DFT results

Pt2ZnGe2 (P-3m1, #164), pressure: 8 GPa / rVV10 / atomic volume 17.1 Å³/atom
TiNbMo2O6 (R3), at 5 GPa / PBEsol / near-Fermi-level density of states (DOS, window half-width ≈ 0.2 eV) 0.693 states/eV per atom / degree of spin polarisation around EF -6.67 % / maximum local spin moment 0.211 μ_B
TaNi3 (Pmmn, #59), ε_biax = -1.5% in the (001) plane, all other strains zero / r2SCAN / calculated energy gap 0.00 eV
Y3FeIn5 (P-62m, #189) / SOGGA (remark: not the ground state) / E_f -0.41 eV atom⁻¹
In5GaP3Sb3 (P3m1, #156), [0001] axis strained uniaxially by +2.4% / PET-MAD-S 1.6 (machine-learned potential) / atomic volume 29.5 Å³/atom
Ni5Cu7 (Cmmm, #65) / r2SCAN / calculated energy gap 0.00 eV
CaNaAuGeS4 (C2, #5) / HSE06 (remark: doubtful: it includes the strain energy of another functional's geometry) / E_f -0.95 eV atom⁻¹
CdZn7Te8 (P3m1, #156) / r2SCAN / hole effective mass mh* harmonically averaged over directions 0.377 m0
CdHgS2 (R3m), +0.75% biaxial strain in the (10-10) plane / HSE06 / atomic volume 25.9 Å³/atom
Hf4GaGeSi2 (P-6m2) / PET-MAD-S 1.6 (machine-learned potential) / bulk modulus K 107 GPa
Li3N (Pm-3m) / LDA / atomic volume 14.0 Å³/atom; vs lab value: Li3N (P6/mmm): volume 11.36 Å³/atom (diffraction)
PdTe5 (C2/m) / PBEsol / E_f -0.15 eV atom⁻¹
scandium oxyfluoride (ScOF) (Pmmn, #59) / r2SCAN+D3(BJ) / atomic volume 11.5 Å³/atom; vs lab value: ScOF (P21/c): volume 11.46 Å³/atom (diffraction)
La4H11F (Cm, #8) / HSE06 / calculated minimum direct band gap 3.094 eV
Al3In3N3P2As (P1, #1) / PET-OMat-S (machine-learned potential) / E_f -0.36 eV atom⁻¹
In2CaF4 (I4/mmm, #139) / rev-vdW-DF2 / strong optical absorption onset E_onset at 10 μm⁻¹ 2.347 eV / reflectivity R(λ = 589 nm) 27.65 % / refractive index at 589 nm 3.218 / extinction coefficient k at 589 nm 0.004 / refractive index at 193 nm 0.979 / extinction coefficient k at 193 nm 0.801
MnFeCoNi (I-4m2, #119) / PBEsol / lattice parameter a 3.461 Å / unit-cell parameter c 6.918 Å / density 9.155 g/cc / average nearest-neighbor distance 2.447 Å
Ti2MnRh2CoAl2 (P-4m2, #115) / PET-OMat-S (machine-learned potential) / atomic volume 13.4 Å³/atom
TiRu4Al3 (Cmcm) / r2SCAN / energy relative to the ordered I4/mmm structure 2.755 meV per atom
Au4Ni (I4/mmm, #139) / MACE-MPA-0 (machine-learned potential) / atomic volume 16.6 Å³/atom
RbTaI6 (R-3m, #166) / HSE06 / calculated energy gap 1.86 eV
Pu4LuCo3 (I4/mcm, #140) / SevenNet-0 (machine-learned potential) (remark: doubtful: it relaxed to a cell whose proportions differ from the given one's by over 8%; without LO-TO splitting) / top zone-centre optical mode 223 cm-1
TaWCo6 (Pmm2) / MS-PBEl / total magnetic moment per atom 0.37 μ_B/atom
Sc2MnAuC (P4/mmm, #123) / PET-OMat-S (machine-learned potential) (remark: not the ground state) / atomic volume 15.5 Å³/atom